Compound  Space group  Case  Method  Remark  Result  lab value
La3CuGeS7  No. 173  using the La3CuPbS7 cell parameters  HSE  -  computed smallest direct gap 2.918 eV; hole mass (harmonic mean over directions) 1.158 m_e  unstrained La3CuGeS7 (hexagonal, P63): band gap = 2.57 eV (approximate value)
Li4H16Sb3PC4O12  No. 1  -  GGA-PBEsol  doubtful: it includes the strain energy of another functional's geometry  formation energy -0.90 eV per atom  -
LiLa2FeO6  R-3  +1.5% uniaxial strain along [0001], other dimensions held  HSE  not the ground state  net magnetic moment 0.30 μB per atom  -
ZrRh4Ga3  R-3m  -2% biaxial strain in the (0001) plane  PET-MAD-S 1.6 (machine-learned potential)  -  volume 14.4 Å³ per atom  -
Cu6AlSn  No. 187  -  DFT-LDA  doubtful: it includes the strain energy of another functional's geometry  formation energy -0.07 eV per atom  -
Au3Mg  No. 139  uniaxial strain ε = +1% along [001]  HSE  -  volume 17.4 Å³ per atom  unstrained Au3Mg (Cmcm): volume = 16.92 Å³/atom (diffraction)
Ba2IrCuAl4  No. 38  -2.4% (100) biaxial strain  r²SCAN  -  density of states within about 0.2 eV of the Fermi level 0.474 states/eV per atom; energy relative to the unstrained cell 9.765 meV/atom; mean in-plane stress, positive in tension -2.687 GPa  -
ordered In0.8Ga0.2N  No. 82  -  r²SCAN  -  density 6.787 g/cm³; mean distance to the nearest neighbour 2.057 Å; lattice constant a 7.733 Å; lattice constant c 4.902 Å; mean distance from the N site to its 4 nearest neighbours 2.122 Å  -
Ru2FeNiAl4  No. 99  -  r²SCAN  -  density 6.898 g/cm³; mean distance to the nearest neighbour 2.525 Å; lattice constant a 3.005 Å; lattice constant c 11.32 Å; mean distance from the Fe site to its 14 nearest neighbours 2.703 Å  -
Ga2Al4AsP5  P3m1  -  r²SCAN  -  transverse speed of sound in a polycrystal 4.052 km/s; elastic Debye temperature 487.1 K  -
Lu2MoO6  I-42m  -  HSE06+BSE  doubtful  binding energy of the lowest direct exciton 1.592 eV; energy of the lowest bright exciton 4.269 eV; refractive index at 589 nm with excitons 2.051  -
C30H15IN9  No. 1  under 4 GPa pressure  rVV10  -  longest distance from I to its first shell of neighbours 2.090 Å; change in volume -16.53 %  -
GeSc2S2Te2  No. 44  uniaxial strain ε = +0.75% along [010]  GGA-PBEsol  -  volume 24.1 Å³ per atom  -
LaAuO2  No. 58  +1.5% equibiaxial strain in (010), other strain components zero  r²SCAN  -  mean electron effective mass 0.44 electron masses  -
potassium manganese fluoride (KMnF3)  No. 140  -  DFT-LDA  not the ground state  net magnetic moment 1.00 μB per atom  -
Ga3AlNSb3  No. 160  -  GGA-PBEsol  -  density of states within about 0.2 eV of the Fermi level 0.179 states/eV per atom  -
Ni3Pt4Cu  P4/mmm  -  GGA-PBEsol  -  density of states within about 0.2 eV of the Fermi level 1.353 states/eV per atom; spin polarisation near the Fermi level -42.28 %; shear modulus (Hill average) 96.14 GPa; Young's modulus (Hill average) 255.1 GPa; elastic constant C11 399.2 GPa; elastic constant C12 158.3 GPa  -
lutetium monotelluride (LuTe)  No. 187  -  GGA-PBEsol  -  volume 26.6 Å³ per atom  LuTe (Fm-3m): volume = 26.48 Å³/atom (diffraction)
NiCo2Ir2ZnGa2  No. 99  -  r²SCAN  -  volume 12.5 Å³ per atom  -
BaZn2Bi2  No. 139  [110] axis strained by +1.5%, remaining dimensions unchanged  r²SCAN  -  mean distance to the nearest neighbour 2.921 Å; shortest distance from Bi to its first shell of neighbours 2.981 Å; longest distance from Bi to its first shell of neighbours 2.981 Å  -
MgCd3Zn2S6  P3m1  -2% biaxial strain in the (11-20) plane  GGA-PBEsol  -  mean electron effective mass 0.17 electron masses  -
Cr2W5  C2/m  +2.4% biaxial strain in the (010) plane  r²SCAN  -  lattice constant a 9.981 Å; lattice constant b 3.042 Å; lattice constant c 7.082 Å; density 15.97 g/cm³; mean distance to the nearest neighbour 2.676 Å; shortest distance from W to its first shell of neighbours 2.660 Å  -
ordered ZrTe0.5Se0.5  No. 187  -  BEEF-vdW  -  formation energy -0.99 eV per atom  -
Sc2Si4O11  No. 2  under 3 GPa pressure  r²SCAN+D3(BJ)  -  lattice constant a 5.232 Å; lattice constant b 5.252 Å; lattice constant c 9.557 Å; density 2.710 g/cm³; mean distance to the nearest neighbour 1.657 Å; shortest distance from O to its first shell of neighbours 1.614 Å  -
LiZrCoSi  No. 216  -  r²SCAN  -  volume 13.2 Å³ per atom  -
HfVSn2S8  P3m1  spins ferromagnetic  OFR2  -  density of states within about 0.4 eV of the Fermi level 0.268 states/eV per atom; spin polarisation near the Fermi level 81.41 %; largest spin moment on one atom 1.349 μB  -
L12 Fe3Ge  -  parallel spins  GGA-PBEsol  -  density of states within about 0.2 eV of the Fermi level 0.776 states/eV per atom; mean Fermi velocity 2.260 10⁵ m/s; spin polarisation near the Fermi level -64.24 %; largest spin moment on one atom 2.098 μB  Fe3Ge (Pm-3m): ordered moment = 2.2 μB (for Fe, magnetization and Mossbauer spectroscopy)
Ba2ZrS2Te2  No. 139  uniaxial strain ε = -1.5% along [001]  r²SCAN  -  volume 31.6 Å³ per atom  -
Mo3VS8  P-6m2  at 1.5 GPa  r²SCAN+rVV10  -  density of states within about 0.4 eV of the Fermi level 0.102 states/eV per atom; spin polarisation near the Fermi level -49.71 %; largest spin moment on one atom 0.960 μB  -
Hf2Ag2ZnF14  No. 12  -  HSE  -  computed smallest direct gap 1.387 eV  -
RuCu3Al8  No. 21  +3.6% (010) biaxial strain  r²SCAN  -  longest distance from Cu to its first shell of neighbours 2.669 Å; strain normal to the (010) plane -3.680 %  -
TlNbF8  No. 38  -  GGA-PBEsol  -  onset of strong absorption (10 per μm) 3.961 eV; reflectance at 589 nm 10.05 %; refractive index at 589 nm 1.929; extinction coefficient at 589 nm 0.005; refractive index at 193 nm 1.752  -